Simulation summary

| formula | space group | system | observed | method | remark | result |
|---|---|---|---|---|---|---|
| CsNa<sub>2</sub>Bi | Pmmn, #59 | at a pressure of 1.5 GPa | - | PET-OMAD-S (machine-learned potential) | - | atomic volume 31.0 Å³ per atom |
| Sn2S3Te | P-3m1 | - | - | rVV10 | - | E<sub>f</sub> -0.36 eV per atom |
| Cu3TaS2Te2 | Cmm2 | at 2 GPa | - | DFT (PBEsol) | without LO-TO splitting | maximum zone-center phonon frequency (no LO-TO splitting) 402 1/cm |
| CsTlPb<sub>2</sub>Cl<sub>6</sub> | R3, #146 | - | - | r2SCAN meta-GGA | - | atomic volume 35.0 Å³ per atom |
| Ag<sub>2</sub>CdGeSe<sub>2</sub>Te<sub>2</sub> | C2, #5 | - | - | DFT-LDA | - | atomic volume 27.5 Å³ per atom |
| BaAgIn<sub>2</sub>Ge | Imm2, #44 | keeping the BaMgIn<sub>2</sub>Ge lattice | - | HSE12s | - | theoretical bandgap 0.00 eV |
| TaW<sub>2</sub>N<sub>3</sub> | P4/mmm, #123 | - | - | r2SCAN meta-GGA | - | bulk modulus 348 GPa |
| Mn<sub>2</sub>CoGe | F-43m, #216 | under uniaxial strain of +1.5% in the [001] direction | - | DFT (PBEsol) | doubtful | lowest zone-centre optic mode frequency (negative when imaginary) 212.4 1/cm |
| SnSe2O6 | P21/c | +1.2% biaxial strain in the (100) plane | - | DFT-LDA | - | atomic volume 14.3 Å³ per atom |
| MgV<sub>2</sub>O<sub>2</sub>F<sub>8</sub> | C2/m, #12 | - | - | HSE06+D3(BJ) | - | theoretical bandgap 5.60 eV |
| PtGe<sub>2</sub> | Fm-3m, #225 | - | PtGe2 (Pnnm): volume 17.39 Å³/atom (diffraction) | TPSS | - | atomic volume 18.5 Å³ per atom |
| GdTaO4 | P2/c | +2% biaxial strain in the (001) plane | - | DFT (PBEsol) | - | distance from Gd to its farthest first-shell neighbor 2.608 Å; ε<sub>⊥</sub> (normal to the (001) plane) -1.398 % |
| CuPt-type PdAg | - | - | - | PET-MAD-S 1.6 (machine-learned potential) | - | E<sub>f</sub> -0.05 eV per atom |
| CaCdO<sub>2</sub> | R-3m, #166 | - | - | DFT-LDA | - | directionally averaged hole effective mass (harmonic mean) 0.742 m_e |
| Sr<sub>3</sub>ZnO | Pm-3m, #221 | - | - | DFT (PBEsol) | - | DOS near E<sub>F</sub> (about ±0.2 eV) 0.963 states/eV per atom |
| GaAl<sub>2</sub>N<sub>3</sub> | P3m1, #156 | at a pressure of 3 GPa | GaAl2N3 (alloy, P63mc): band gap 4.87 eV (film, optical transmittance and reflectance) | HSE06 hybrid DFT | - | theoretical bandgap 4.28 eV |